First-principles data

Calculations on Fe₅Pt₂Ni₄Ag (Pmm2, No. 25) (sheared by +2.25% between the [010] and [001] axes) with EAM (force field) yield an E(ε) − E(0) of 1.571 meV atom⁻¹ and a shear stress of 1.843 GPa. Calculations on TaCrMoC₃ (P3m1, No. 156) (-1% equibiaxial strain in (0001)) with GGA-PBEsol yield a total magnetic moment per atom of 0.25 μB per atom. Calculations on W2Mo2S5Se3 (P3m1) (+2.4% biaxial strain in the (0001) plane) with rVV10 yield an average volume per atom of 20.3 Å³/atom. With r²SCAN, we obtain for Tl₃ZnCl₅ (I4/mcm, No. 140) (remark: doubtful: it includes the strain energy of another functional's geometry) a ΔHf of -1.27 eV atom⁻¹. Calculations on Pb2SSe (Amm2) with rev-vdW-DF2 yield a calculated energy band gap of 0.71 eV. Experiment gives PbS0.5Se0.5 (alloy, Fm-3m) a band gap of 0.33 eV (300 K). Calculations on zinc blende GaAs ((110) plane strained biaxially by +1.5%, remaining dimensions unchanged) with DFT-LDA yield an E(ε) − E(0) of 5.416 meV atom⁻¹ and a mean in-plane stress σ∥ (positive = tensile) of 2.530 GPa. With GGA-PBEsol, we obtain for La₂PtVO₆ (P4/mmm, No. 123) (remark: doubtful) a highest spin moment of any atom of 1.541 μB. With GGA-PBEsol, we obtain for alpha′-Ag3In (Pm-3m) (+1.5% biaxial strain in the (110) plane, other dimensions held) a lowest Γ-point phonon frequency excluding acoustic modes (imaginary reported as negative) of 87.90 cm^-1. With GFN1-xTB (tight binding), we obtain for WSi3C4 (P3m1) (remark: without LO-TO splitting) a highest Γ-point phonon frequency of 755 cm^-1. Calculations on CuCo₃ (R3̄m, No. 166) with r²SCAN yield a N(E) within ~0.2 eV of EF of 0.713 states/eV per atom, a mean magnitude of the group velocity on the Fermi surface of 3.997 10⁵ m/s, a spin polarization around the Fermi energy of -63.72 % and a highest spin moment of any atom of 1.884 μB. With GFN1-xTB (tight binding), we obtain for AlB₅P₆ (P6̄2m, No. 189) an average volume per atom of 17.4 Å³/atom. With GFN1-xTB (tight binding), we obtain for Si₅GeN₈ (Pm, No. 6) (uniaxial [010] strain of +2.4%) an average volume per atom of 11.7 Å³/atom. With GGA-PBE, we obtain for Sr₂HfTiO₆ (Fm3̄m, No. 225) (+1.6% equibiaxial strain in (001)) a CBM effective mass of 0.69 m0. With AM05, we obtain for AlSc₃O₆ (R3, No. 146) a calculated lowest direct bandgap of 4.376 eV. Calculations on RbInZr2O6 (I-42m) (at 6 GPa) with DFT-LDA yield an average volume per atom of 12.5 Å³/atom. With GGA-PBE, we obtain for Lu₃Ni₁₁C₄ (P6/mmm, No. 191) a unit cell dimension a of 4.950 angstrom and a c lattice constant of 9.677 angstrom. Calculations on YSc₂N₃ (Immm, No. 71) (uniaxial [100] strain of +0.5%) with SevenNet-l3i5 (machine-learned potential) yield a lowest Γ-point phonon frequency excluding acoustic modes (imaginary reported as negative) of 178.9 cm^-1. Calculations on SnGeO4 (Pnc2) with DFT-LDA yield an average volume per atom of 10.3 Å³/atom. Calculations on Sr₂CaHf₂O₇ (I4mm, No. 107) (under an applied pressure of 4.5 GPa) with GGA-PBE yield a ΔV/V of -2.989 %. Calculations on GaAl₂P₃ (Imm2, No. 44) with GGA-PBEsol yield a low-frequency dielectric constant of 11.2. Calculations on Si₃P₄ (Fd3̄m, No. 227) with MACE-MPA-0 (machine-learned potential) yield an average volume per atom of 17.3 Å³/atom. Calculations on Ge4Si (Imma) (-2.25% biaxial strain in the (010) plane, other dimensions held) with PET-MAD-S 1.6 (machine-learned potential) yield an E(ε) − E(0) of 12.41 meV atom⁻¹ and a mean in-plane stress σ∥ (positive = tensile) of -4.158 GPa. Calculations on InGaS3 (R32) with r²SCAN yield a bulk modulus B0 of 89 GPa. With GGA-PBE, we obtain for MnCu₃ (Cmmm, No. 65) (+1.5% strain along [010], no Poisson relaxation) (remark: not the ground state) a N(E) within ~0.2 eV of EF of 0.456 states/eV per atom, a mean magnitude of the group velocity on the Fermi surface of 4.559 10⁵ m/s, a spin polarization around the Fermi energy of -35.97 % and a highest spin moment of any atom of 3.415 μB. Calculations on LaAgO2 (R-3m) with optB88-vdW yield an average volume per atom of 19.9 Å³/atom. With GGA-PBE, we obtain for Zn₃S₂Te (I4̄m2, No. 119) a D_calc of 4.657 g/cm³, an average distance from each atom to its closest neighbor of 2.432 angstrom, a unit cell dimension a of 4.038 angstrom, a c lattice constant of 16.96 angstrom and an average nearest-neighbor distance at the 4-coordinate Zn site of 2.469 angstrom. With r2SCAN+D3(BJ), we obtain for moschelite (HgI) (I4/mmm, No. 139) (under an applied pressure of 1 GPa) a calculated energy band gap of 1.48 eV. When HgI (I4/mmm) is measured, the band gap is 2.37 eV (at 300 K, by optical absorption, on a single crystal). Calculations on Zr₃Ge₃N₈ (R3, No. 146) with GGA-PBEsol yield an average volume per atom of 12.5 Å³/atom. With DFT-LDA, we obtain for TiNbCo₄ (F4̄3m, No. 216) (-1.5% equibiaxial strain in (001)) a total magnetic moment per atom of 0.00 μB per atom. Calculations on Sn₂PbSi (Pmm2, No. 25) (+0.75% equibiaxial strain in (001)) with PBEsol+D3(BJ) yield a calculated energy band gap of 0.00 eV. With GGA-PBEsol, we obtain for MgIn₂H₈ (P3̄m1, No. 164) a CBM effective mass of 0.60 m0. With PBE+D3(BJ), we obtain for 2H-AlN an elastic Debye temperature θD of 925.7 K. Experimentally, AlN (P63mc) has a Debye temperature of 903 K (hexagonal, from elastic constants, from single-crystal elastic constants).